Computed values

According to GGA-PBE, PtNi3GeSi3 [Pm, monoclinic] (at 9 GPa) has a volume of 13 Å³/atom.
When VO2 (P21/c) is measured, the volume is 9.84 Å³/atom (diffraction). According to GGA-PBEsol, VO2 (vanadium(IV) oxide) [Imma, orthorhombic] (NM calculation) has a volume of 15 Å³/atom.
According to GGA-PBE, Zr2As3Se [P4mm, tetragonal] has a volume of 20 Å³/atom.
According to PW91, ordered Sn0.5Si0.125Ge0.375 [Cm, monoclinic] (under biaxial strain of -1.5% in the (001) plane) has a volume of 29 Å³/atom.
Experiment gives NiZn (Pm-3m) a volume of 12.30 Å³/atom (diffraction). According to SevenNet-0 (machine-learned potential), β-NiZn [Pm-3m] has a volume of 12 Å³/atom.
According to GGA-PBE, Mn3InN [Pm-3m] has a volume of 12 Å³/atom.
According to SevenNet-0 (machine-learned potential), cobalt palladium silicide (CoPd6Si) [P4/mmm, tetragonal] has a volume of 15 Å³/atom.
According to GGA-PBE, intermetallic AgInCuSn [Pm, monoclinic] (at 1.5 GPa) has a volume of 21 Å³/atom.
According to SevenNet-l3i5 (machine-learned potential), MgGa2S2Se2 [C2, monoclinic] has a volume of 25 Å³/atom.
At the r²SCAN level, ruthenium platinum palladium silicide (Ru3PtPdSi5) [P4mm, tetragonal] shows a volume of 13 Å³/atom.
At the vdW-DF level, tin magnesium oxide (SnMgO2) [P4mm, tetragonal] shows a volume of 20 Å³/atom.
Experiment gives La2TiO5 (Pnma) a volume of 15.47 Å³/atom (diffraction). According to GGA-PBEsol, orthorhombic La2TiO5 has a volume of 15 Å³/atom.
At the GGA-PBE level, Pd4GeSi [P-6m2] shows a volume of 15 Å³/atom.
Experiment gives Fe3Ge (P63/mmc) a volume of 12.21 Å³/atom (diffraction). At the r²SCAN level, L12 Fe3Ge shows a volume of 12 Å³/atom.
As measured, Ru (P63/mmc) has a volume of 13.57 Å³/atom (diffraction). At the GGA-PBE level, face-centered cubic elemental ruthenium shows a volume of 14 Å³/atom.
In experiments on MnCO3 (R-3c) at ambient pressure, the volume is 10.29 Å³/atom (295 K, diffraction). According to GGA-PBEsol, MnCO3 (manganous carbonate) [R-3c, rhombohedral] (at 5 GPa) has a volume of 10 Å³/atom.
At the GGA-PBEsol level, titanium zinc tin carbide (Ti4ZnSnC2) [P-6m2, hexagonal] shows a volume of 14 Å³/atom.
At the GGA-PBE level, sodium calcium niobium oxide (NaCa2Nb3O10) [P4/mmm, tetragonal] shows a volume of 14 Å³/atom.
In experiments on In2S3 (R-3c), the volume is 21.83 Å³/atom (diffraction). According to GGA-PBE, In2S3 [Cc] has a volume of 28 Å³/atom.
In the lab, LiTaO3 (R3c) shows a volume of 10.56 Å³/atom (diffraction). At the GGA-PBEsol level, ilmenite-type lithium metatantalate shows a volume of 11 Å³/atom.
According to GGA-PBE, molybdenum tungsten oxide (MoWO5) [I4mm, tetragonal] has a volume of 18 Å³/atom.
According to MACE-MPA-0 (machine-learned potential), CoSb6Te2 [P-62m, hexagonal] (at 2 GPa) has a volume of 26 Å³/atom.
At the GGA-PBEsol level, La2FeTiS6 [Fm-3m] (at 6 GPa) shows a volume of 18 Å³/atom.
According to PET-MAD-S 1.6 (machine-learned potential), SnSc2S2Te2 [I-4m2, tetragonal] has a volume of 26 Å³/atom.